Relaxed structures from a DFT study of Re on Li's site in LiTaO3 (R3c)

They can include metastable forms and reference structures, such as a clean host or a free molecule. Learned potentials proposed many of the starting structures, and made any amorphous part.

A periodic cell (Li15O48ReTa16, charge +2, net moment 2 μB), relaxed in DD-RSH-CAM with forces of up to 0.26 eV/Å left:
80
Lattice="5.1374 -8.8982 0 -5.1374 -8.8982 0 -5.1374 -2.9661 -9.201" pbc="T T T"
Re 0.004 -11.863 -8.781
Ta -5.138 -14.83 -8.476
Ta -7.585 -10.327 -8.513
Ta -2.679 -10.303 -8.514
Ta -5.148 -6.068 -8.514
O -4.187 -19.429 -7.554
O -1.623 -11.705 -7.551
O -4.455 -4.45 -7.558
O -4.1 -16.106 -7.518
O -6.761 -15.085 -7.522
O -1.608 -15.056 -7.513
O -4.545 -13.288 -7.525
O -6.703 -11.659 -7.508
O -4.223 -10.585 -7.514
O -1.956 -8.868 -7.518
O -7.054 -8.84 -7.519
O -4.129 -7.263 -7.512
Li -5.139 -17.735 -6.895
Li -7.653 -13.373 -6.896
Li -2.614 -13.382 -6.9
Li -5.138 -8.9 -6.787
Ta -2.571 -16.311 -6.165
Ta -5.137 -11.873 -6.164
Ta -2.56 -7.417 -6.164
Ta 0 -11.866 -6.148
O -3.59 -17.602 -5.22
O -3.173 -14.779 -5.214
O -6.156 -13.155 -5.208
O -0.995 -13.17 -5.199
O -3.508 -12.104 -5.216
O -5.738 -10.335 -5.219
O -0.629 -10.346 -5.198
O -3.581 -8.702 -5.213
O -0.937 -7.653 -5.209
O -6.081 -7.65 -5.213
O -3.167 -5.881 -5.223
O -3.506 -3.175 -5.199
Li -5.133 -14.829 -4.654
Li -2.606 -10.386 -4.61
Li -7.684 -10.346 -4.613
Li -5.111 -5.964 -4.618
Ta -2.55 -13.369 -3.888
Ta -5.137 -8.898 -3.87
Ta -0.025 -8.907 -3.887
Ta -2.564 -4.423 -3.887
O -1.63 -18.034 -2.926
O -1.567 -14.645 -2.876
O -4.194 -13.579 -2.923
O 0.952 -13.581 -2.904
O -1.962 -11.825 -2.906
O -4.112 -10.189 -2.922
O 1.015 -10.179 -2.9
O -1.624 -9.115 -2.879
O -4.527 -7.361 -2.927
O 0.616 -7.37 -2.922
O -1.554 -5.739 -2.917
O -1.942 -2.927 -2.883
Li -2.569 -16.344 -2.355
Li -5.108 -11.857 -2.362
Li -2.593 -7.4 -2.356
Li 0 -11.863 -2.279
Ta 0.001 -5.936 -1.672
Ta 0.039 -14.811 -1.602
Ta -2.568 -10.429 -1.605
Ta 2.535 -10.361 -1.602
O -0.913 -16.201 -0.557
O -0.589 -13.316 -0.614
O -3.603 -11.694 -0.638
O 1.563 -11.648 -0.608
O -0.963 -10.619 -0.61
O -3.295 -8.898 -0.556
O 1.959 -8.82 -0.643
O -0.998 -7.242 -0.637
O -3.48 -6.171 -0.637
O 1.633 -6.14 -0.633
O -0.63 -4.407 -0.641
O -0.921 -1.589 -0.551
Li -2.519 -13.321 0
Li 2.525 -13.326 0
Li 0.006 -8.95 -0.006

A periodic cell (Li15O48ReTa16, charge +1, net moment 1 μB), relaxed in DD-RSH-CAM with forces of up to 0.23 eV/Å left:
80
Lattice="5.1374 -8.8982 0 -5.1374 -8.8982 0 -5.1374 -2.9661 -9.201" pbc="T T T"
Li -7.68 -7.435 -9.193
Li -2.58 -7.393 -9.183
Re 0.12 -11.896 -8.774
Ta -5.134 -14.826 -8.499
Ta -7.768 -10.443 -8.506
Ta -2.628 -10.352 -8.508
Ta -5.115 -5.844 -8.534
O -1.551 -11.754 -7.552
O -4.102 -16.09 -7.532
O -6.741 -15.074 -7.523
O -1.575 -15.014 -7.531
O -4.551 -13.287 -7.541
O -6.744 -11.683 -7.506
O -4.192 -10.617 -7.515
O -7.119 -8.854 -7.535
O -1.959 -8.882 -7.515
O -4.095 -7.187 -7.534
O -4.262 -19.363 -7.41
O -4.363 -4.408 -7.403
Li -5.177 -17.677 -6.884
Li -2.605 -13.384 -6.887
Li -5.164 -8.872 -6.932
Li -7.608 -13.392 -6.827
Ta -2.537 -16.351 -6.237
Ta -5.149 -11.872 -6.178
Ta -2.614 -7.407 -6.21
Ta 0.012 -11.835 -6.054
O -3.594 -17.571 -5.218
O -3.157 -14.781 -5.238
O -6.17 -13.16 -5.216
O -0.986 -13.17 -5.17
O -3.526 -12.118 -5.223
O -5.752 -10.343 -5.237
O -3.589 -8.704 -5.236
O -6.069 -7.652 -5.243
O -0.949 -7.65 -5.227
O -3.158 -5.875 -5.207
O -0.678 -10.346 -5.138
O -3.511 -3.131 -5.107
Li -2.552 -19.212 -4.604
Li -5.133 -14.842 -4.634
Li -2.628 -10.393 -4.642
Li -5.117 -5.964 -4.627
Ta -2.595 -13.422 -3.902
Ta -5.136 -8.902 -3.895
Ta -0.027 -8.846 -3.9
Ta -2.555 -4.447 -3.857
O -1.64 -18.032 -2.963
O -4.108 -10.208 -2.967
O -1.582 -14.675 -2.876
O -4.196 -13.586 -2.912
O 0.949 -13.595 -2.893
O -1.945 -11.847 -2.937
O 1.016 -10.161 -2.917
O -1.625 -9.097 -2.885
O -4.534 -7.374 -2.937
O 0.602 -7.355 -2.908
O -1.557 -5.737 -2.874
O -1.928 -2.94 -2.873
Li 2.527 -7.452 -2.368
Li -5.113 -11.868 -2.334
Li 0.014 -11.875 -2.325
Li -2.596 -7.415 -2.305
Ta -2.523 -10.462 -1.682
Ta 0.01 -14.828 -1.598
Ta 2.518 -10.367 -1.633
Ta -0.03 -5.929 -1.562
O -3.57 -11.685 -0.652
O -3.239 -8.9 -0.669
O -0.611 -13.332 -0.614
O 1.569 -11.66 -0.629
O -0.94 -10.624 -0.646
O 1.963 -8.835 -0.641
O -1.014 -7.215 -0.579
O -3.507 -6.189 -0.636
O 1.655 -6.176 -0.613
O -0.577 -4.392 -0.598
O -0.911 -1.604 -0.643
O -0.884 -16.229 -0.539
Li -0.022 -8.919 -0.014

A periodic cell (Li15O48ReTa16), relaxed in DD-RSH-CAM:
80
Lattice="5.1374 -8.8982 0 -5.1374 -8.8982 0 -5.1374 -2.9661 -9.201" pbc="T T T"
Li -5.138 -11.818 -9.191
Li -7.66 -7.45 -9.197
Re 0 -11.873 -8.711
Ta -5.139 -14.837 -8.514
Ta -7.855 -10.466 -8.522
Ta -2.443 -10.477 -8.518
Ta -5.131 -5.777 -8.519
O -4.107 -16.091 -7.537
O -6.744 -15.105 -7.542
O -1.579 -15.014 -7.52
O -4.568 -13.311 -7.542
O -6.763 -11.66 -7.517
O -4.173 -10.667 -7.542
O -7.15 -8.859 -7.539
O -1.938 -8.931 -7.52
O -4.099 -7.183 -7.533
O -4.315 -19.34 -7.381
O -1.653 -11.866 -7.378
O -4.305 -4.402 -7.381
Li -5.14 -8.907 -7.066
Li -2.671 -13.454 -6.85
Li -7.566 -13.393 -6.848
Li -0.037 -8.768 -6.847
Ta -2.532 -16.373 -6.243
Ta -5.118 -11.817 -6.236
Ta -2.631 -7.434 -6.242
Ta -0.002 -11.874 -6.039
O -3.598 -17.574 -5.214
O -3.166 -14.783 -5.25
O -6.165 -13.155 -5.248
O -3.539 -12.128 -5.212
O -5.76 -10.332 -5.249
O -3.59 -8.727 -5.245
O -0.948 -7.668 -5.242
O -6.071 -7.648 -5.241
O -3.14 -5.902 -5.216
O -0.961 -13.208 -5.111
O -0.675 -10.369 -5.113
O -3.5 -3.134 -5.11
Li -2.559 -19.224 -4.638
Li -5.141 -14.837 -4.631
Li -2.624 -10.411 -4.633
Li -5.089 -5.977 -4.635
Ta -2.607 -13.425 -3.905
Ta -5.14 -8.905 -3.904
Ta -0.045 -8.843 -3.903
Ta -2.501 -4.453 -3.903
O -1.643 -18.033 -2.97
O -4.121 -10.209 -2.967
O -4.519 -7.368 -2.969
O -1.59 -14.678 -2.877
O -4.192 -13.605 -2.895
O 0.964 -13.594 -2.929
O -1.97 -11.845 -2.931
O 1.003 -10.175 -2.925
O -1.641 -9.093 -2.88
O 0.593 -7.371 -2.898
O -1.538 -5.732 -2.895
O -1.914 -2.941 -2.881
Li -0.002 -11.874 -2.37
Li -5.113 -11.895 -2.3
Li -2.566 -7.381 -2.312
Li 2.528 -7.435 -2.312
Ta 0.03 -14.791 -1.658
Ta -2.544 -10.448 -1.664
Ta 2.507 -10.385 -1.663
Ta -0.003 -5.942 -1.508
O -3.592 -11.68 -0.65
O 1.961 -8.855 -0.653
O -0.906 -16.196 -0.639
O -0.616 -13.318 -0.649
O 1.562 -11.678 -0.645
O -0.953 -10.612 -0.642
O -3.294 -8.925 -0.643
O -1.062 -7.215 -0.589
O -3.512 -6.175 -0.647
O 1.635 -6.215 -0.587
O -0.573 -4.382 -0.589
O -0.942 -1.592 -0.641
Li 2.522 -4.476 -0.001

A periodic cell (Li15O48ReTa16, charge +6), relaxed in DD-RSH-CAM with forces of up to 0.24 eV/Å left:
80
Lattice="5.1374 -8.8982 0 -5.1374 -8.8982 0 -5.1374 -2.9661 -9.201" pbc="T T T"
Ta -5.138 -14.835 -8.439
Ta -2.67 -10.432 -8.385
Ta -7.704 -10.267 -8.384
Ta -5.045 -5.992 -8.385
Li -5.136 -8.897 -7.609
O -1.576 -15.046 -7.478
O -6.724 -11.639 -7.482
O -1.966 -8.908 -7.477
O -4.106 -7.273 -7.451
O -4.156 -19.449 -7.365
O -4.123 -16.119 -7.432
O -6.759 -15.062 -7.43
O -4.524 -13.314 -7.432
O -1.627 -11.676 -7.365
O -4.244 -10.6 -7.441
O -7.057 -8.818 -7.446
O -4.479 -4.462 -7.38
Li -2.549 -13.378 -6.935
Li -7.687 -13.314 -6.947
Li -0.035 -8.904 -6.924
Ta -0.003 -11.874 -6.26
Ta -2.639 -16.284 -6.175
Ta -5.129 -11.947 -6.187
Ta -2.508 -7.367 -6.179
O -3.188 -14.761 -5.179
O -6.17 -13.183 -5.182
O -0.919 -7.653 -5.173
O -3.536 -17.556 -5.114
O -1.008 -13.091 -5.089
O -3.579 -12.08 -5.113
O -5.854 -10.375 -5.139
O -0.549 -10.375 -5.09
O -3.508 -8.782 -5.138
O -6.056 -7.552 -5.131
O -3.163 -5.958 -5.11
O -3.573 -3.229 -5.081
Li -2.474 -10.479 -5.023
Li -7.84 -10.411 -5.011
Li -5.102 -5.813 -4.964
Li -0.001 -5.935 -4.529
Ta -5.136 -8.912 -4.257
Ta -2.583 -13.434 -3.89
Ta -0.079 -8.847 -3.887
Ta -2.484 -4.406 -3.891
Li 0.003 -11.861 -3.496
O 0.951 -13.535 -2.877
O -1.918 -11.847 -2.885
O 0.97 -10.207 -2.875
O 0.588 -7.374 -2.855
O -1.56 -14.657 -2.787
O -4.172 -13.598 -2.847
O -1.636 -9.106 -2.777
O -1.545 -5.711 -2.848
O -1.93 -2.919 -2.785
O -1.415 -17.985 -2.638
O -4.26 -10.03 -2.642
O -4.597 -7.575 -2.632
Li 2.464 -7.372 -2.331
Li -2.482 -7.338 -2.32
Li 0.022 -3.077 -2.305
Ta 0.069 -14.573 -1.646
Ta -2.386 -10.571 -1.648
Ta 2.314 -10.45 -1.647
Ta -0.003 -5.935 -1.569
Re -5.14 -8.894 -1.31
O -0.793 -16.403 -0.559
O -3.568 -11.632 -0.568
O -3.539 -8.912 -0.567
O 1.996 -8.888 -0.567
O -3.556 -6.177 -0.564
O -0.807 -1.383 -0.572
O -0.654 -13.342 -0.469
O 1.597 -11.692 -0.478
O -0.952 -10.571 -0.475
O -1.075 -7.191 -0.545
O 1.624 -6.234 -0.538
O -0.551 -4.365 -0.55
Li -0.074 -8.853 -0.024
Li 2.558 -4.532 -0.011
Li -2.49 -4.409 -0.008
